Formula  Symmetry  System  measured  Method  Remark  Result
N₄Ti₄V  I4/m, no. 87  -  -  vdW-DF-C09  -  average DOS within approximately ±0.2 eV of the Fermi level 0.468 states/eV per atom
(110) Hf₄O surface  Fdd2, no. 43  film thickness 14.9 Å  -  HISS  -  average DOS within approximately ±0.2 eV of the Fermi level 0.456 states/eV per atom
CaAgAsO4  Cmcm  Si substituting for As, 1 in 4  -  optPBE-vdW  doubtful  net spin magnetisation per cell 0.167 Bohr magnetons; maximum local spin moment 0.038 Bohr magnetons
CaPtSb  Pnma, no. 62  -  -  revTPSS  -  average DOS within approximately ±0.4 eV of the Fermi level 0.397 states/eV per atom
AlB2-type MgB2  P6/mmm  (10-11) surface, 6.3 Å film  bulk MgB2 (P6/mmm): band gap = 0 eV (a metal, no gap)  HSE06 hybrid DFT  -  calculated E_gap 0.00 eV
SnIn2Te4  C2/m  -  -  r²SCAN+rVV10  -  lattice constant a 7.443 Å; lattice parameter b 4.321 Å; c 14.01 Å; density 6.431 g/cm³; average nearest-neighbor distance ⟨d_NN⟩ 2.976 Å; average distance between Sn and its 6 nearest neighbours 3.106 Å
(100) Ag₅Cu₄ surface  Fmm2, no. 42  film thickness 7.8 Å  -  DFT (PBEsol)  doubtful  average DOS within approximately ±0.2 eV of the Fermi level 0.346 states/eV per atom
hexagonal SnTi₃  -  manganese substitutional on tin, doped with 25% manganese  -  HISS  doubtful: the cells may be in different spin or electronic states, so their differences needn't come from the stated change  average DOS within approximately ±0.4 eV of the Fermi level 0.381 states/eV per atom
Ag₃AsO₈PSc  Cm, no. 8  -  -  vdW-DF-cx  doubtful  hole effective mass (harmonic mean over directions) 3.661 m₀
InNSr  -  (100)-oriented film, approximately 10 Å thick, indexed in the unit cell of the ordered structure  -  DFT (PBEsol)  -  average DOS within approximately ±0.2 eV of the Fermi level 0.259 states/eV per atom
C₂PSbSc₄  P6̄m2, no. 187  neutral antimony interstitial, periodic cell with 32 atoms  -  r2SCAN meta-GGA  -  average DOS within approximately ±0.4 eV of the Fermi level 0.199 states/eV per atom
(010) Au₃MgZn₄ surface  C2/m, no. 12  film thickness 9.1 Å  -  r2SCAN meta-GGA  -  surface formation energy 1.15 J/m2